layered perovskite Li₂SrTa₂O₇ [I4/mmm] was studied in SevenNet-0 (machine-learned potential), where its average volume per atom equals 12 Å³/atom. Experimentally, it has a volume of 11.83 Å³/atom (diffraction). cubic CdNi₂O₄ [Fd3̄m] was studied in PBEsol, where its density of electronic states g(E) within roughly 0.4 eV on either side of the Fermi level equals 0.544 states/eV per atom, its spin polarisation near the Fermi level equals 69.38 % and its largest atomic spin magnetic moment equals 0.723 Bohr magnetons. LiPd2FeO4 [C2/m] was studied in PBEsol, where its magnetic moment per atom equals 0.3 μ_B/atom. orthorhombic Mn₃Ru₃Ge₂ [Amm2] was studied in r2SCAN+rVV10, where its density of electronic states g(E) within roughly 0.2 eV on either side of the Fermi level equals 0.678 states/eV per atom, its spin polarisation near the Fermi level equals -7.60 % and its largest atomic spin magnetic moment equals 3.660 Bohr magnetons. monoclinic Al₄PAs₃ [Pm] was studied in PET-OMAD-S (machine-learned potential), where its lowest optical phonon frequency at Γ (imaginary shown as negative) equals 63.79 1/cm. Within PBE, rhombohedral KH₃F₄ [R3̄c] (under uniaxial strain of +4.5% in the [11̄00] direction) is found to have an average volume per atom of 13 Å³/atom. As measured, unstrained KH3F4 (R-3c) has a volume of 11.86 Å³/atom (diffraction). Within PBE, an ultrathin sheet of PbGeO₂ is found to have a lattice parameter a of 5.097 Å, a b-axis length of 5.262 Å, a nearest-neighbor distance averaged over all atoms of 2.002 Å and a vertical height h between the lowest and highest atoms of 2.721 Å. α-germanium monotelluride was studied in PET-MAD-S 1.6 (machine-learned potential), where its second-order elastic constant C44 equals 31.60 GPa, its ν_VRH equals 0.189, its polycrystalline P-wave velocity equals 3.260 km/s, its S-wave velocity of the polycrystalline material equals 2.018 km/s and its Debye temperature from elastic constants equals 218.6 K. Experimentally, it has a Poisson's ratio of 0.25 (rhombohedral, ceramic, 300 K, derived from ultrasonic sound velocities), a longitudinal speed of sound of 3.384 km/s (rhombohedral, ceramic, 300 K, ultrasonic flaw detector), a transverse speed of sound of 1.959 km/s (rhombohedral, ceramic, 300 K, ultrasonic flaw detector) and a Debye temperature of 215.3 K (rhombohedral, ceramic, 300 K, from elastic constants, derived from ultrasonic sound velocities). tetragonal Cs₂PbGeI₆ [P4/mmm] (3 GPa) was studied in AM05, where its average electron effective mass equals 0.09 m0. hexagonal Zr₅CuSn₃ [P6₃/mcm] (under uniaxial strain of -2% in the [112̄0] direction) was studied in PET-OMAD-S (machine-learned potential), where its average volume per atom equals 20 Å³/atom. A sheet of MgAl2H8 (+1% biaxial strain in its plane) was studied in PBEsol, where its E_strain equals 0.170 meV/atom and its mean normal membrane stress (tension positive) equals 0.256 N/m. Within CHGNet 0.3.0 (machine-learned potential), calcite LuBO3 [R-3c] (+2% biaxial strain in the (0001) plane, other dimensions held) is found to have an E_strain of 10.94 meV/atom and an average in-plane stress (tensile positive) of 7.266 GPa. SnBiBr [P3m1] was studied in PBEsol+D3 (remark: doubtful), where its density of electronic states g(E) within roughly 0.2 eV on either side of the Fermi level equals 0.412 states/eV per atom. HfGeSi2O8 [I-4m2] was studied in LAK, where its E_f equals -2.8 eV atom⁻¹. Within PBEsol, tetragonal MnFeNi₆ [P4/mmm] (under biaxial strain of +1.2% in the (110) plane) is found to have a perpendicular strain ε⊥ along the (110) normal of -0.744 %. Within MACE-MPA-0 (machine-learned potential), orthorhombic CaZn₂S₂Te [Imm2] is found to have an E_f of -0.9 eV atom⁻¹.